Simulation summary

| Crystal | Symmetry | System | Theory | Remark | Bulk modulus [GPa] | expt. |
|---|---|---|---|---|---|---|
| Hg3S2Se | Imm2, orthorhombic | lattice fixed to that of Cd3S2Se | GGA-PBEsol | - | 65 | - |
| Zn2Cd2S3Se | Pmm2, orthorhombic | - | PET-MAD-S 1.6+D3(BJ) (machine-learned potential) | - | 66 | - |
| HfZrN2 | P4/mmm, tetragonal | - | GGA-PBE | - | 260 | - |
| Mn5Fe3 | I4/mmm | - | MEAM (force field) | - | 150 | - |
| PbNiCu2S4 | I-4, tetragonal | - | GGA-PBEsol | - | 78 | - |
| ZnHgS2 | R3m, rhombohedral | - | GGA-PBEsol | - | 67 | - |
| CuMgO2 | Amm2, orthorhombic | - | MACE-MPA-0 (machine-learned potential) | - | 164 | - |
| awaruite (Ni3Fe) | - | - | PET-OMat-S (machine-learned potential) | - | 161 | - |
| Cu2CdSnO4 | P-3m1 | - | MACE-MPA-0 (machine-learned potential) | - | 99 | - |
| Ge2S3Se | P3m1, trigonal | - | PBE+D3(BJ) | doubtful: the cell is unstable against strain in DFT | 41 | - |
| LiKS | P6_3/mmc, hexagonal | - | GGA-PBEsol | - | 29 | - |
| cubic diamond (C) | - | - | DFT-LDA | - | 463 | bulk modulus 443 GPa (diamond, 298 K) |
| Cd3F2Br4 | I4/mmm | - | SevenNet-0 (machine-learned potential) | - | 26 | - |
| Pt3NiCo2 | P-3m1, trigonal | - | EAM (force field) | - | 225 | - |
| Cs2LiAsBr6 | P4/mmm | - | PET-MAD-S 1.6 (machine-learned potential) | - | 18 | - |
| Bi2Te3 | R-3m, rhombohedral | - | GFN1-xTB (tight binding) | - | 68 | bulk modulus 28.1 GPa (powder, equation-of-state fit below 3.2 GPa) |